{"formula": "CuAl2-type NiTa2 (101)", "case": "t_film = 5.7 Å", "xc": "DFT-PBE", "density of electronic states g(E) within roughly 0.2 eV on either side of the Fermi level [states/eV per atom]": 1.183}
{"formula": "Ag2C2MgO6", "sg": "No. 2", "xc": "DFT-PBEsol", "remark": "doubtful", "harmonic average of the effective mass of holes over crystal directions [mₑ]": 4.348}
{"formula": "GaN6Sc5", "sg": "No. 12", "xc": "PET-MAD-S 1.6+D3(BJ) (machine-learned potential)", "bulk modulus [GPa]": 210}
{"formula": "SeTeW", "sg": "No. 186", "case": "nanosheet, number of layers: 4", "xc": "DFT (LDA)", "remark": "doubtful", "ionization potential [eV]": 5.57}
{"formula": "AlGeMn", "case": "thin (100)-oriented layer, roughly 10 Å in thickness, outermost Mn sites occupied by Na", "xc": "DFT-r2SCAN", "net spin moment [μB per atom]": 0.56}
{"formula": "C49 Si2Ti (001)", "case": "t_film = 5.3 Å", "xc": "DFT-PBEsol", "density of electronic states g(E) within roughly 0.2 eV on either side of the Fermi level [states/eV per atom]": 0.441}
{"formula": "GeN2SSi", "sg": "No. 8", "xc": "DFT-PBE", "m_e* [mₑ]": 0.45}
{"formula": "ordered Al0.25In0.75P0.5As0.5", "sg": "No. 42", "xc": "DFT-r2SCAN", "remark": "doubtful: it includes the strain energy of another functional's geometry", "formation energy from the elements [eV per atom]": -0.46}
{"formula": "La2ScAlO6", "sg": "R-3", "xc": "DFT-PBE", "a-axis length [Å]": 5.615, "unit-cell parameter c [Å]": 13.53}
{"formula": "Si2GeC", "sg": "P-4m2", "xc": "GFN1-xTB (tight binding)", "density of electronic states g(E) within roughly 0.4 eV on either side of the Fermi level [states/eV per atom]": 0.112, "highest Γ-point phonon frequency of the simulation cell [cm⁻¹]": 491.5}
{"formula": "ullmannite-type PdSSb (001)", "case": "t_film = 6.3 Å", "xc": "PET-OMAD-S (machine-learned potential)", "E_surf [J m⁻²]": 0.56}
{"formula": "Ti", "case": "thin (11-20)-oriented layer, roughly 9 Å in thickness, outermost Ti sites occupied by Ta", "xc": "DFT-PBEsol", "WF [eV]": 3.89}
{"formula": "zinc-blende HgTe", "xc": "DFT-r2SCAN", "volume [A^3/atom]": 35.6, "experimental value": "volume = 33.50 Å³/atom (diffraction)"}
{"formula": "NiSi", "case": "thin (001)-oriented layer, roughly 8 Å in thickness, outermost Si sites occupied by Ge", "xc": "DFT-r2SCAN", "remark": "doubtful", "density of electronic states g(E) within roughly 0.2 eV on either side of the Fermi level [states/eV per atom]": 0.370}
{"formula": "InS", "sg": "P63/mmc", "case": "sheet, 1 layer", "xc": "DFT (LDA)", "theoretical band gap [eV]": 1.69, "experimental value": "bulk InS (orthorhombic, Pnnm): band gap = 1.9 eV"}
{"formula": "In2PSb", "sg": "R3m", "xc": "DFT-PBEsol", "a-axis length [Å]": 4.366, "unit-cell parameter c [Å]": 21.52, "mass density [g/cm3]": 5.363, "⟨d_NN⟩ [Å]": 2.613, "closest atom–atom distance [Å]": 2.540}
{"formula": "HfO2", "sg": "P42/nmc", "xc": "DFT-PBEsol", "remark": "doubtful: it includes the strain energy of another functional's geometry", "formation energy from the elements [eV per atom]": -3.63, "experimental value": "HfO2 (phase not stated): formation enthalpy = -1140 kJ/mol"}
{"formula": "CGe4Si3 (11-20)", "sg": "No. 156", "case": "t_film = 3.8 Å", "xc": "PW91", "ionization potential [eV]": 4.79}
{"formula": "AlInO3", "sg": "No. 9", "xc": "DFT-PBE", "remark": "doubtful", "harmonic average of the effective mass of holes over crystal directions [mₑ]": 8.438}
{"formula": "ordered CdSe0.125S0.375Te0.5", "sg": "No. 156", "xc": "DFT-PBEsol", "C33 [GPa]": 85.89, "C44 [GPa]": 9.86, "highest Γ-point phonon frequency of the simulation cell [cm⁻¹]": 278.0, "ν_VRH": 0.393, "isotropic aggregate V_P [km s⁻¹]": 3.495, "polycrystalline shear wave velocity [km s⁻¹]": 1.466}
{"formula": "BiNaS2 (11-20)", "sg": "No. 166", "case": "t_film = 8.1 Å", "xc": "DFT-PBEsol", "electron affinity [eV]": 2.99}
{"formula": "GeN4Si2", "sg": "No. 122", "case": "neutral silicon on the germanium site (Si_Ge), calculated in a cell of 28 atoms", "xc": "DFT-PBE", "average nearest-neighbor outward relaxation at the defect site [Å]": -0.095, "maximum host-atom displacement [Å]": 0.096}
{"formula": "As4Ga3In4Sb3", "sg": "No. 1", "case": "neutral gallium vacancy defect (v_Ga) (site 2 of 3), calculated in a cell of 28 atoms", "xc": "DFT-PBEsol", "average nearest-neighbor outward relaxation at the defect site [Å]": -0.301, "maximum host-atom displacement [Å]": 0.640}
{"formula": "C4Hf2MoZr", "sg": "No. 12", "xc": "PET-OMat-S (machine-learned potential)", "lowest q = 0 optical phonon frequency ν_opt (minus sign if imaginary) [cm⁻¹]": 113.4}